Simulation summary

C15 CaNi2 (Fd-3m) by isotropic Eliashberg theory in PBEsol → superconducting temperature by isotropic Eliashberg theory 0.0 K
B2 La1 Rh3 (P6/mmm) by isotropic Eliashberg theory in PBEsol → superconducting temperature by isotropic Eliashberg theory 5.0 K [measured: superconducting temperature = 2.5 K (roughly, from the heat capacity, on a polycrystal)]
Be4 Co1 Si1 (F$\bar{4}$3m) by isotropic Eliashberg theory in PBEsol → superconducting temperature by isotropic Eliashberg theory 0.7 K
Be2 Co1 Cu2 (I4/mmm) by isotropic Eliashberg theory in PBEsol → superconducting temperature by isotropic Eliashberg theory 0.0 K
B2 Mg1 Ni3 (P6$_{2}$22) by isotropic Eliashberg theory in PBEsol → superconducting temperature by isotropic Eliashberg theory 0.0 K
Th3Si2 (P4/mbm) by isotropic Eliashberg theory in PBEsol → superconducting temperature by isotropic Eliashberg theory 0.4 K
SrAlSi (P-6m2) by isotropic Eliashberg theory in PBEsol → superconducting temperature by isotropic Eliashberg theory 4.5 K [measured: SrAlSi (phase not stated): superconducting temperature = 5.1 K]
Ga2 Rh3 Sr1 (P6/mmm) by isotropic Eliashberg theory in PBEsol → superconducting temperature by isotropic Eliashberg theory 2.6 K